First-principles data

| Compound | Space group | Case | experiment | Theory | Remark | Result |
|---|---|---|---|---|---|---|
| Cu3Au-type Pt3Ti | - | - | - | PET-OMat-S (machine-learned potential) | - | shear modulus (Hill average) 102.9 GPa; Young's modulus (Hill average) 268.4 GPa; elastic constant C11 323.6 GPa; elastic constant C12 180.2 GPa; elastic constant C44 131.1 GPa; Poisson's ratio (Hill average) 0.304 |
| PtZrS2Se2 | - | 2D form, uniaxial Δa/a_0 = +1.5%, with a the shortest lattice vector | - | r2SCAN | doubtful | electron affinity 5.30 eV |
| double perovskite barium nickel tungstate | - | - | band gap = 3.2 eV (powder, UV-visible diffuse reflectance) | LDA | - | computed band gap 0.57 eV |
| NbYN2S | P-6m2, no. 187 | - | - | PBEsol | without LO-TO splitting | top optical phonon 803 cm⁻¹ |
| scheelite-type lead tungstate | I4_1/a, no. 88 | - | volume = 15.04 Å³/atom (290 K, diffraction) | r2SCAN | - | volume 15.1 Å³ per atom |
| BiInScLaO6 | Pm, no. 6 | - | - | optB86b-vdW | - | hole mass (harmonic mean over directions) 2.241 m_e |
| NiCo2Fe2 | R3m, no. 160 | - | - | BLYP | - | net moment 1.77 μB per atom |
| L12 FeNi3 | - | -3% biaxial strain parallel to (001) | unstrained Fe0.25Ni0.75 (Pm-3m): ordered moment = 3.1 μB (single crystal, for Fe, 300 K, atomically ordered, neutron scattering) | PBE | - | density of states at the Fermi level 0.786 states/eV per atom; mean Fermi velocity 3.078 10⁵ m/s; spin polarisation near the Fermi level -62.20 %; largest spin moment on one atom 2.867 μB; energy relative to the unstrained cell 19.06 meV/atom; mean in-plane stress, positive in tension -9.583 GPa |
| yttrium orthoaluminate | R3m, no. 160 | - | - | SevenNet-0+D3(BJ) (machine-learned potential) | without LO-TO splitting | top optical phonon 655 cm⁻¹ |
| PdCoSi2 | P2_1, no. 4 | +0.8% biaxial strain parallel to (001) | - | PET-OMat-S (machine-learned potential) | - | volume 12.7 Å³ per atom |
| Co4WTi | F-43m, no. 216 | - | - | r2SCAN | doubtful | volume 12.3 Å³ per atom |
| cupric oxide | P4_2/mmc, no. 131 | - | CuO (C2/c): volume = 9.85 Å³/atom (diffraction) | vdW-DF-cx | - | volume 10.9 Å³ per atom |